Computed values

At the HSE06 level, AsOYZn (P4/nmm) shows a computed smallest direct gap of 1.81 eV, a density ρ of 5.88 g/cc and an E_compound − E_competing phases of -15 meV/atom. Experimentally, it has a band gap of 1.9 eV (optical).
At the HSE06 level, AsNbRu (F-43m) shows a computed smallest direct gap of 2.46 eV.
At the r²SCAN+rVV10 level, NaSbTe2 (R-3m) shows a minimum optical vibrational frequency of 65 cm⁻¹ and a max. Gamma-point phonon frequency (incl. LO/TO splitting) of 183 cm⁻¹.
According to r²SCAN+rVV10, Ge3La2Li2 (Cmcm) has a ΔE_f of -0.82 eV per atom.
At the r2SCAN level, a (100)-oriented surface of tetragonal double perovskite barium holmium tantalate shows a surface energy per unit area of 1.28 J m-2.
At the PBE0 level, GeLiNO (Pca21) shows a ΔE_f of -1.24 eV per atom.
According to r2SCAN, tellurium dioxide (Fdd2) has an electronic contribution to the dielectric constant from r2SCAN of 4.53. In experiments on TeO2 (alpha, tetragonal paratellurite, P41212), the electronic permittivity is 5.38 (single crystal, along c, 300 K, FT-IR reflectance).
According to r2SCAN, H6LiMgOs (P-4m2) has a density ρ of 5.08 g/cc, an E_compound − E_competing phases of 174 meV/atom, an E_coh per atom of 3.01 eV per atom and a D(E_F) of 0.19 per eV per atom.
According to PBEsol, CaB2C6 (P6/mmm) has a full-QHA α_V/3 at 300 K (PBEsol) of 4.9 ppm/°C, a PBEsol percentage of the other modes' thermal expansion cancelled at 300 K by phonons that stiffen on expansion of 0.0 % and a PBEsol thermal pressure slope ΔP_th/ΔT in the range 300–1000 K of 1.81 MPa/K.
According to Pollmann-Büttner model on r²SCAN+rVV10, with the ions' screening, antifluorite sodium telluride has a direct exciton binding energy including phonon screening of 0.0983 eV and a radius of the direct exciton with lattice screening of 12.5 Å.
According to r²SCAN+rVV10, KRbSe (F-43m) has a net magnetic moment μ of 0.00 μB/atom.
At the r2SCAN level, ClCuIn2S3 (R-3m) shows a computed smallest direct gap of 0.73 eV.
At the r2SCAN level, VReCo2B2 (Pmn21) shows a solar absorptance α_s (flat surface) of 37 %, a quasi-static Q_LSPR (−ε_1/ε_2) at 450 nm of 0.10, a R at 450 nm of 57 % and a reflectance difference between polarizations at 450 nm of 10 points.
At the r2SCAN level, AcBiNb2O8 (C2) shows a net magnetic moment μ of 0.00 μB/atom.
According to a learned potential, harmonic, on a structure that the potential relaxed and DFT didn't, Hg2Pd (P6222) has a wavenumber of the lowest-lying q = 0 optical phonon computed with an ML potential (negative for an unstable mode) of -16 cm⁻¹, a MLIP highest zone-center phonon frequency without the non-analytical correction of 137 cm⁻¹, a lowest cell-doubling zone-boundary phonon frequency (MLIP, imaginary modes shown as negative) of -16 cm⁻¹, a largest imaginary phonon frequency from a machine-learning potential (given as negative, 0 if none) of -16 cm⁻¹ and a highest phonon frequency from a machine-learned interatomic potential of 151 cm⁻¹.
According to r2SCAN, lead tetroxide (Pbam) has a net magnetic moment μ of 0.00 μB/atom.
According to optB86b-vdW, GaI2Y2 (P-3m1) has a ΔE_f of -1.08 eV per atom.
According to r2SCAN, Sr6PdCd2 (P-62m) has a solar absorptance α_s (flat surface) of 33 %, a quasi-static Q_LSPR (−ε_1/ε_2) at 633 nm of 1.40, a R at 633 nm of 72 %, a light transmittance τ_v of a layer of thickness 10 nm under daylight illumination of 55 %, a reflectance difference between polarizations at 633 nm of 1 points and an average interband ε_2 from 800 to 2500 nm of 34.4.
According to r2SCAN, HMgMn2 (I-4m2) has a current polarization (j_↑ − j_↓)/(j_↑ + j_↓) of 43 %, a smallest principal plasma frequency of 3.39 eV, an ω_p (maximum over directions) of 5.27 eV, a ρλ product of 14.0 10⁻¹⁶ Ω m², a best-axis ρλ product of 11.6 10⁻¹⁶ Ω m² and a resistivity × electron MFP, worst axis of 24.3 10⁻¹⁶ Ω m².
According to r2SCAN, AgO (P42/mmc) (no spin) has a V/N of 14.2 Å³/atom. As measured, AgO (C2/c) has a volume of 13.33 Å³/atom (diffraction).
At the r²SCAN+rVV10 level, ClHgI (Pmc21) shows a computed smallest direct gap of 1.67 eV.
At the r2SCAN level, tantalum dioxide (I41/amd) shows a width of the transparency window above the lowest plasmon of 1.64 eV, a width of the photon-energy interval showing hyperbolic behaviour of 1.47 eV, a C* value in CIELAB colour space of 28, a lightness L* of 86, a CIELAB a* of -10 and a b* of 26.
At the r²SCAN+D3 level, As2S2Ta (R3m) shows a net magnetic moment μ of 0.00 μB/atom.
According to PBE, LiCo2Se4 (P-3m1) has a ΔE_f of -0.48 eV per atom.